Computed values

Calculations on Be3CdO4 in Pm with DFT (PBEsol) yield an average volume per atom of 9.5 Å³ per atom.

In the lab, unstrained CeO2 (Fm-3m) shows a volume of 13.20 Å³/atom (diffraction). With DFT (PBEsol), we obtain for ceria (CeO₂) (-2% biaxial strain in the (111) plane) an average volume per atom of 12.9 Å³ per atom.

With DFT (PBEsol), we obtain for tetragonal BaB₁₂Si in No. 123 a unit cell dimension a of 4.186 Å, a unit-cell parameter c of 8.353 Å, a density of 3.349 g/cm^3 and a mean NN distance of 1.890 Å.

Calculations on HfTi2NiSi4 in Pm (at 15 GPa) with PET-OMat-S (machine-learned potential) yield an average volume per atom of 13.7 Å³ per atom.